First-principles data

RPBE predicts that orthorhombic In2MgS4 in #74 has an isotropic shear modulus of 25.3 GPa, an isotropic Young's modulus of 66.4 GPa and an isotropic Poisson's ratio of 0.314.

DFT-HSE06 predicts that rhombohedral C2K2MgO6 in #166 has a formation energy of -1.96 eV/atom.

SCAN predicts that orthorhombic AlLa in #63 has a formation energy of -0.46 eV/atom.

vdW-DF2 predicts that triclinic InP2Se6Tl in #2 has a lattice constant a of 6.793 Å, a lattice constant b of 7.979 Å, a lattice constant c of 12.703 Å, a cell angle α of 100.04 degrees, a cell angle β of 94.16 degrees and a cell angle γ of 113.70 degrees.

PBE0 predicts that Al2O4Zn spinel in #227 has an isotropic shear modulus of 111 GPa, an isotropic Young's modulus of 283 GPa, an isotropic Poisson's ratio of 0.278, an elastic constant C11 of 305 GPa, an elastic constant C12 of 165 GPa and an elastic constant C13 of 165 GPa. Experimentally, it has a shear modulus of 95.1 GPa (gahnite, Voigt-Reuss-Hill average, Brillouin scattering), a Young's modulus of 230 GPa (ceramic), a C11 of 295 GPa (spinel, single crystal, 298 K, Brillouin scattering) and a C12 of 163 GPa (spinel, single crystal, 298 K, Brillouin scattering).

mBJ predicts that cubic B6Eu in #221 (r²SCAN-relaxed geometry) has a computed band gap of 0.00 eV.

TASK predicts that monoclinic AuCl4Rb in #15 (cell and ions relaxed in r2SCAN+rVV10) has a computed band gap of 2.32 eV. As measured, it has an optical gap of 2.37 eV (layered ABX4 type, monoclinic, powder absorption spectroscopy).

rVV10 gives beta-Ga2O3 in #12 an isotropic shear modulus of 67.3 GPa, an isotropic Young's modulus of 176 GPa, an isotropic Poisson's ratio of 0.310, an elastic constant C11 of 209 GPa, an elastic constant C12 of 109 GPa and an elastic constant C13 of 115 GPa. In experiments on Ga2O3 (C2/m), the shear modulus is 79.9 GPa (single crystal, resonant ultrasound spectroscopy), the Young's modulus is 228 GPa (β, single crystal) and the Poisson's ratio is 0.295 (β, Voigt average from measured single-crystal stiffnesses).